First-principles data

compound & symmetry & theory & remark & formation energy [eV/atom] & experiment \\
\hline
trigonal B4In2N5P & P3m1 & DFT (LDA) & doubtful: it includes the strain energy of another functional's geometry & 0.17 & - \\
rhombohedral InN7Sc4Y2 & R3m & DFT (LDA) & doubtful: it includes the strain energy of another functional's geometry & -1.88 & - \\
monoclinic MgO4Sn3 & Cm & SevenNet-l3i5 (machine-learned potential) & - & -1.53 & - \\
LiCuTa2O6 & R3 & SevenNet-l3i5 (machine-learned potential) & - & -2.36 & - \\
rhombohedral CdPbS2 & R-3m & DFT-PBEsol & - & -0.55 & - \\
hexagonal I2P2TaW & P-6m2 & rev-vdW-DF2 & - & 0.16 & - \\
trigonal PtReS8W2 & P3m1 & rVV10 & - & -0.49 & - \\
HfTiS4 & P21/m & DFT-r2SCAN & - & -1.55 & - \\
zinc-blende CSi & - & LAK & doubtful: it includes the strain energy of another functional's geometry & -0.30 & formation enthalpy = -73.1 kJ/mol (give or take 0.033, at 298 K) \\
trigonal HfMoN2 & P-3m1 & DFT-PBE & - & -0.79 & - \\
α-SnO & P4/nmm & r2SCAN+rVV10 & doubtful: it includes the strain energy of another functional's geometry & -1.49 & formation enthalpy = -286 kJ/mol (298 K) \\
HoOs2Ge2 & I4/mmm & MACE-MPA-0 (machine-learned potential) & - & -0.39 & - \\
rhombohedral AgCo2Cu2 & R-3m & PET-OMat-S (machine-learned potential) & - & 0.16 & - \\
monoclinic ordered Sn0.75Ge0.25O2 & P2/m & PBE+D3(BJ) & - & -1.53 & - \\
cubic GaIn2Tb & Fm-3m & DFT-PBEsol & doubtful & -0.21 & - \\
Mg4Sn2SiGeO12 & R3 & MACE-MPA-0 (machine-learned potential) & - & -2.33 & - \\